Simulation summary

| formula | space group | case | measured | functional | remark | result |
|---|---|---|---|---|---|---|
| chalcopyrite GaCuTe₂ | - | temperature: 300, carriers: holes, doping: 19 | band gap = 1.2 eV | r²SCAN's bands with HSE06's correction to the gap (with spin-orbit coupling) | - | computed band gap with SOC 1.21 eV |
| Rh2Ge | Pnma | temperature: 300 | - | r2SCAN | without scattering by electrons; metallic, and in good metals electrons carry most of the heat; the lattice part leaves out scattering by electrons, so may be too high | r2SCAN Boltzmann-transport lattice thermal conductivity κl along the best-conducting direction at 300 K 4.34 W/m-K; r2SCAN-BTE orientationally averaged lattice thermal conductivity at 300 K in the isotopically pure limit 3.87 W/m-K; a-axis lattice thermal conductivity at 300 K (r2SCAN, phonon BTE) 3.59 W/m-K; lattice thermal conductivity along the b axis at 300 K (BTE, r2SCAN) 4.34 W/m-K; κL along c at 300 K (r2SCAN-BTE) 3.64 W/m-K |
| Mg₃Te₂Se | Cc, monoclinic | Kᵢ | - | the study of a defect (r²SCAN+rVV10, against HSE06's band edges) | - | defect formation enthalpy at mid-gap EF under the growth conditions most favourable to the defect 1.42 eV; midgap interstitial formation energy E_form relative to the elemental phase 0.36 eV |
| Ca-Cu-Al compound CaCu₄Al₂ | I4/mmm, tetragonal | - | - | r2SCAN | - | density ρ 5.55 g/cc; formation energy with respect to competing phases 30 meV atom⁻¹; atomization energy per atom 3.80 eV atom⁻¹; DOS(EF) 0.30 per eV per atom |
| Mg3ZnS4 | P-43m | (211) surface | - | r²SCAN+rVV10 | - | surface energy γ 1.01 J m-2 |
| ErNaP₂S₆ | P-1, triclinic | - | - | r²SCAN+rVV10 | - | E_f -1.09 eV atom⁻¹ |
| lead bismuth sulfide (PbBi₂S₄) | Pnma, orthorhombic | neutral V_Bi, Bi-rich | - | r²SCAN+rVV10 | - | ΔEf 2.97 eV |
| dysprosium zirconium antimonide (DyZrSb) | I4/mmm, tetragonal | - | - | r2SCAN | - | volume per atom 25.2 Å³ per atom |
| thallium silver telluride (TlAgTe₂) | P4/nmm, tetragonal | (201) slab | - | r2SCAN | - | surface energy γ 0.28 J m-2 |
| LaLuO3 | Pnma | neutral O vacancy, O-rich | - | HSE06 | - | ΔEf 6.55 eV |
| Ni₂₀Si₁₂N | P-31m, trigonal | no spin | - | r2SCAN | - | volume per atom 10.9 Å³ per atom |
| yttrium tungsten molybdenum oxide (Y₁₆WMo₁₅O₄₈) | P-1, triclinic | (10-1) slab | - | r²SCAN+U | - | surface energy γ 1.62 J m-2 |
| GaCdSbTe | R3m, rhombohedral | Liᵢ | - | the study of a defect (r²SCAN+rVV10, against HSE06's band edges) | - | defect formation enthalpy at mid-gap EF under the growth conditions most favourable to the defect 0.23 eV; midgap interstitial formation energy E_form relative to the elemental phase -1.02 eV |
| Si₂Te | Cmcm, orthorhombic | - | - | HSE06 | without spin-orbit coupling | computed E_gap 0.00 eV |
| Ba₃As₂O₈ | R-3m, rhombohedral | - | - | DD-r²SCANH with spin-orbit coupling | - | computed E_gap 7.99 eV |
| Mn-Co-Ga compound MnCo₅Ga₄ | R-3m, rhombohedral | - | - | r2SCAN | - | bulk modulus K 180 GPa |
| Hg₂SiO₄ | Pbcn, orthorhombic | - | - | r²SCAN+D4 | - | total (electronic + ionic) dielectric constant 7.3 |
| cesium iron iridium fluoride (Cs₁₂FeIr₃F₂₈) | Immm, orthorhombic | (31-2) slab | - | r2SCAN | perhaps lowered by a distortion | surface energy γ 0.23 J m-2 |
| La-Pt-In compound La₃Pt₄In₇ | C2/m, monoclinic | (112) slab | - | RPBE | - | RPBE adsorption energy of H -0.20 eV |
| Li8Pb3 | R-3m | (11-20) surface | - | r2SCAN | on (11−20), next to Li and Pb | Ea(H₂(g) dissociative adsorption, r2SCAN) 0.57 eV; TS energy for H₂ bond scission calculated with the r2SCAN meta-GGA 0.57 eV; r2SCAN dissociative adsorption energy of H₂ (adjacent fragments) -0.13 eV |
| yttrium iridium oxide (Y₃IrO₆) | R-3, rhombohedral | Hᵢ | - | the study of a defect (r²SCAN, against HSE06's band edges) | - | defect formation enthalpy at mid-gap EF under the growth conditions most favourable to the defect 2.08 eV |
| V-Mo-Ru compound V₂MoRu | Fm-3m, cubic | - | - | r²SCAN+rVV10 | - | volume per atom 13.7 Å³ per atom |
| 2H-GaSb | - | - | GaSb (F-43m): shear modulus = 34.2 GPa (isotropic average of measured elastic constants); GaSb (zincblende, F-43m): Young's modulus = 88 GPa (isotropic polycrystal average) | r²SCAN+rVV10 | - | modulus of rigidity (G) 35 GPa; Young's modulus E 86 GPa |
| YMn2C2 | P-3m1 | - | - | r2SCAN | - | E_f -0.25 eV atom⁻¹ |
| ordered Rb₀.₅Li₁.₅Se | C2/m, monoclinic | - | - | r²SCAN+rVV10 | - | bulk modulus K 23 GPa |
| Rb₂SiS₃ | C2/m, monoclinic | - | - | r2SCAN | - | static dielectric constant for point-charge screening 6.8 |
| Ti-Zn-Ga compound Ti₆ZnGa | P-6m2, hexagonal | - | - | r2SCAN | the magnetic order is undecided | net magnetization 0.10 Bohr magnetons per atom |
| Ga₂MgGeN₄ | Pmn2₁, orthorhombic | - | - | G₀W₀@r²SCAN | - | one-shot GW band gap 3.99 eV |
| Ca2Rh3Si | R-3m | (0001) surface | - | r2SCAN | - | electron work function 2.56 eV |
| ordered Mg₀.₇₅Hg₀.₂₅S | P-43m, cubic | Bᵢ | - | r²SCAN, against HSE06's band edges | - | depth ΔE of the deepest defect level from the closer of Ec and Ev 1.16 eV |
| SrB₄S₇ | Pmn2₁, orthorhombic | (010) slab | - | r2SCAN | - | surface energy γ 0.42 J m-2 |
| lithium iron scandium oxide (Li₂FeScO₄) | I-4m2, tetragonal | - | - | r²SCAN+U | - | maximum atomic magnetic moment μ_max 3.95 Bohr magnetons; volume magnetization μ0M 0.00 T; energy gain of the FM state over the most stable alternative spin configuration -178 meV per magnetic atom |